DFT results

With PBEsol, we obtain for cubic GeHfNi (space group F-43m) ((001) plane strained biaxially by +2%) a density of 10.37 g/cm³, a mean distance to the nearest neighbour of 2.526 Å, a shortest distance from Hf to its first shell of neighbours of 2.526 Å, a longest distance from Hf to its first shell of neighbours of 2.526 Å and a strain normal to the (001) plane of -1.380 %.
Calculations on wurtzite InSb (space group P63mc) (-1.5% biaxial strain in the (0001) plane, other dimensions held) with LDA yield an energy relative to the unstrained cell of 5.546 meV/atom and a mean in-plane stress, positive in tension of -1.815 GPa.
With PBEsol, we obtain for 3C-silicon carbide (space group F-43m) ((111) plane strained biaxially by -0.5%) (remark: without LO-TO splitting) a top optical phonon of 797 cm⁻¹. Experiment gives unstrained SiC (3C (zinc blende), F-43m) a highest zone-centre phonon of 797.5 cm⁻¹ (292 K, FTIR reflectance).
With HSE06@PBE, we obtain for NaLiTaNbO6 (space group R3) (-2.4% biaxial strain in the (0001) plane) a calculated smallest direct gap of 5.257 eV.
With PBE, we obtain for tetragonal CdHgSTe (space group P4/mmm) (at a pressure of 3 GPa) a volume of 24 Å³ per atom.
With PET-OMat-S (machine-learned potential), we obtain for trigonal FeLi2P2Se6 (space group P312) (remark: without LO-TO splitting) a top optical phonon of 441 cm⁻¹.
Calculations on orthorhombic NiPdSi2 (space group Pmn21) with PET-OMat-S (machine-learned potential) yield an energy of formation of -0.5 eV per atom.
Calculations on trigonal CCrMoN (space group P3m1) ((0001) plane strained biaxially by +2%) with r2SCAN yield a net moment of 0.2 μB per atom.
With PBE, we obtain for orthorhombic CaO6SrZr2 (space group Amm2) (remark: doubtful) a hole mass (harmonic mean over directions) of 1.711 m_e.
Calculations on rhombohedral AgAs2CuLi4 (space group R3m) with PET-OMat-S (machine-learned potential) (remark: without LO-TO splitting) yield a top optical phonon of 406 cm⁻¹.
Calculations on orthorhombic Ru2Si (space group Pnma) with SCAN yield a density of states within about 0.4 eV of the Fermi level of 0.713 states/eV per atom.
Calculations on γ-ZrH (space group P42/mmc) (at 6 GPa) with PBE yield a density of states within about 0.2 eV of the Fermi level of 0.521 states/eV per atom and a mean Fermi velocity of 3.718 10⁵ m/s.
With PBEsol, we obtain for orthorhombic N2OTi2 (space group Cmc21) an energy of formation of -1.9 eV per atom.
With PBEsol, we obtain for orthorhombic Ru5Si3 (space group Pbam) ((001)-plane biaxial strain: +1.6%, cell clamped out of plane) (remark: doubtful: the average over energy may be far from the value at the Fermi level itself, and can even change the other way) a density of states within about 0.4 eV of the Fermi level of 0.757 states/eV per atom.
With PBE, we obtain for AuCoPtSn (space group F-43m) a density of states within about 0.2 eV of the Fermi level of 0.977 states/eV per atom, a mean Fermi velocity of 3.393 10⁵ m/s, a spin polarisation near the Fermi level of -59.96 % and a largest spin moment on one atom of 1.662 μB.
With PBEsol, we obtain for ReO3-type molybdenum trioxide (space group Pm-3m) (remark: doubtful: two programs disagree under PBEsol) a volume of 14 Å³ per atom. When MoO3 (Pnma) is measured, the volume is 12.68 Å³/atom (diffraction).
Calculations on TiAl3O6 (space group R3) with MACE-MPA-0 (machine-learned potential) yield a bulk modulus of 215 GPa.
Calculations on tetragonal Au8O3S (space group P-42m) ((001) plane strained biaxially by +1.6%) with HSE06@PBE yield a calculated smallest direct gap of 1.495 eV.
Calculations on a sheet of CoCl2 (+0.75% uniaxial strain along a shortest lattice vector) with PBEsol yield a lowest optical phonon at the zone centre (negative if imaginary) of 155.7 cm⁻¹.
With MACE-MPA-0 (machine-learned potential), we obtain for Fe3Se4 (space group C2/m) a volume of 16 Å³ per atom. Experiment gives it a volume of 17.70 Å³/atom (diffraction).
Calculations on L11 CoPt (space group R-3m) (no spin) with PBE (remark: doubtful: it includes the strain energy of another functional's geometry) yield an energy relative to the ferromagnetic start of 389.4 meV per Co atom.
With r2SCAN, we obtain for Re2CoGa (space group Fm-3m) a density of states within about 0.2 eV of the Fermi level of 1.126 states/eV per atom, a spin polarisation near the Fermi level of -50.31 % and a largest spin moment on one atom of 1.466 μB.
With CHGNet 0.3.0 (machine-learned potential), we obtain for cubic indium phosphide (space group Pa-3) (same cell size and shape as InAs) (remark: without LO-TO splitting) a top optical phonon of 252 cm⁻¹. In the lab, unstrained InP (zinc blende (B3), F-43m) shows a highest zone-centre phonon of 306.9 cm⁻¹ (confocal micro-Raman).
Calculations on trigonal C2HfSi (space group P3m1) (P3m1 ordering, 38% unlike pairs) with optB88-vdW yield an energy relative to the P3m1 order with 25% unlike pairs of 23.96 meV/atom.